RuNbCN in P6̄m2 was studied in PET-OMAD-S (machine-learned potential) (remark: without LO-TO splitting), where its ω_max(Γ) equals 594 cm-1.
TiTaN₂ in R3̄m was studied in DFT-PBE (remark: without LO-TO splitting), where its ω_max(Γ) equals 536 cm-1.
Within DFT-PBEsol, ordered Al₀.₅In₀.₅N in Cm (under biaxial strain of -0.75% in the (001) plane) (remark: without LO-TO splitting) is found to have an ω_max(Γ) of 701 cm-1.
Within MACE-MPA-0 (machine-learned potential), Ba₂TiRuO₆ in Amm2 (remark: without LO-TO splitting) is found to have an ω_max(Γ) of 576 cm-1.
Within MACE-MPA-0 (machine-learned potential), Hf₃NbO₈ in Pm3̄m (remark: without LO-TO splitting) is found to have an ω_max(Γ) of 664 cm-1.
Within vdW-DF-C09, YHf₂Zr in P6̄m2 (remark: without LO-TO splitting) is found to have an ω_max(Γ) of 159 cm-1.
rocksalt CaSe in Fm3̄m was studied in DFT (LDA) (remark: without LO-TO splitting), where its ω_max(Γ) equals 192 cm-1. As measured, it has a highest zone-centre phonon of 168 cm⁻¹ (single crystal, infrared reflection).
Within PET-MAD-S 1.6 (machine-learned potential), a sheet of GeC (uniaxial strain of +0.8% parallel to the shortest primitive vector) (remark: without LO-TO splitting) is found to have an ω_max(Γ) of 838 cm-1.
ordered GaP₀.₇₅As₀.₂₅ in Amm2 was studied in SevenNet-l3i5 (machine-learned potential) (remark: without LO-TO splitting), where its ω_max(Γ) equals 340 cm-1.
Si₅CGe₄ in Imm2 (under biaxial strain of +1.5% in the (001) plane) was studied in DFT-PBEsol (remark: without LO-TO splitting), where its ω_max(Γ) equals 719 cm-1.
demicheleite-(I) (BiSI) in Pnma was studied in r2SCAN+D4 (remark: without LO-TO splitting), where its ω_max(Γ) equals 295 cm-1. Experiment gives BiSI (orthorhombic paraelectric, Pnma) a highest zone-centre phonon of 285 cm⁻¹ (film, Raman).
Within PET-MAD-S 1.6 (machine-learned potential), MgTl₂As₂ in R3̄m (remark: without LO-TO splitting) is found to have an ω_max(Γ) of 193 cm-1.
SnMgSe₂ in R3̄m was studied in DFT-PBE (remark: without LO-TO splitting), where its ω_max(Γ) equals 224 cm-1.
Tl₃NbSe₄ in I4̄3m was studied in DFT-PBEsol (remark: without LO-TO splitting), where its ω_max(Γ) equals 313 cm-1.
A sheet of NbMoTe₄ was studied in DFT-PBE (remark: without LO-TO splitting), where its ω_max(Γ) equals 275 cm-1.
Within DFT-r2SCAN, cubic Laves phase SrPd₂ (remark: without LO-TO splitting) is found to have an ω_max(Γ) of 214 cm-1.
B2 PtAl in Pm3̄m ((001)-plane biaxial strain: +1.5%, cell clamped out of plane) was studied in PET-OMAD-S (machine-learned potential) (remark: without LO-TO splitting), where its ω_max(Γ) equals 207 cm-1.
Within DFT-r2SCAN, Sn3Zn2S5 in I4/mmm (remark: without LO-TO splitting) is found to have an ω_max(Γ) of 311 cm-1.
BiPb₂TaO₆ in Fm3̄m was studied in DFT-PBE (remark: without LO-TO splitting), where its ω_max(Γ) equals 802 cm-1.
Within MACE-MPA-0 (machine-learned potential), ZB GaAs (uniaxially strained by -3% along [001], zero transverse strain) (remark: without LO-TO splitting) is found to have an ω_max(Γ) of 258 cm-1. When unstrained GaAs (F-43m) is measured, the highest zone-centre phonon is 269 cm⁻¹ (far-infrared ellipsometry).
Within SevenNet-l3i5 (machine-learned potential), Sn₃In₂O₆ in I4/mmm (remark: doubtful: it relaxed to a cell whose proportions differ from the given one's by over 8%; without LO-TO splitting) is found to have an ω_max(Γ) of 510 cm-1.
TiNbRu₂ in Fm3̄m (at 10 gigapascals) was studied in DFT-PBEsol (remark: without LO-TO splitting), where its ω_max(Γ) equals 231 cm-1.
Within PET-MAD-S 1.6 (machine-learned potential), a sheet of FeTaSe₄ (remark: without LO-TO splitting) is found to have an ω_max(Γ) of 310 cm-1.
Pt₂Si in I4/mmm (under biaxial strain of +1.2% in the (110) plane) was studied in MACE-MPA-0 (machine-learned potential) (remark: doubtful; without LO-TO splitting), where its ω_max(Γ) equals 300 cm-1.
ordered Ta₀.₅Nb₀.₅P in Imm2 was studied in revPBE (remark: without LO-TO splitting), where its ω_max(Γ) equals 392 cm-1.
Within PET-MAD-S 1.6 (machine-learned potential), InLiO in P4/mmm (under biaxial strain of -1.6% in the (110) plane) (remark: without LO-TO splitting) is found to have an ω_max(Γ) of 365 cm-1.
Within DFT-PBEsol, B2 TiRu in Pm3̄m (remark: without LO-TO splitting) is found to have an ω_max(Γ) of 231 cm-1.
Within DFT-PBEsol, In₂AlAsSb₂ in P3m1 (under biaxial strain of +1% in the (0001) plane) (remark: without LO-TO splitting) is found to have an ω_max(Γ) of 309 cm-1.
Within GFN1-xTB (tight binding), 2H-Si₀.₅Ge₀.₅ (+1% axial strain in the [11̄00] direction) (remark: without LO-TO splitting) is found to have an ω_max(Γ) of 331 cm-1. Experiment gives Si0.5Ge0.5 (diamond-type random alloy, Fd-3m) a highest zone-centre phonon of 490 cm⁻¹ (film, 300 K, Raman scattering).
Within DFT-PBE, PbSiGe2 in P-4m2 (remark: without LO-TO splitting) is found to have an ω_max(Γ) of 336 cm-1.
Within PET-OMat-S (machine-learned potential), Cu₂Al₃ in P3̄m1 (under biaxial strain of +0.8% in the (0001) plane) (remark: without LO-TO splitting) is found to have an ω_max(Γ) of 341 cm-1.
GdC₂ in I4/mmm was studied in DFT-PBEsol (remark: not the ground state; without LO-TO splitting), where its ω_max(Γ) equals 1638 cm-1.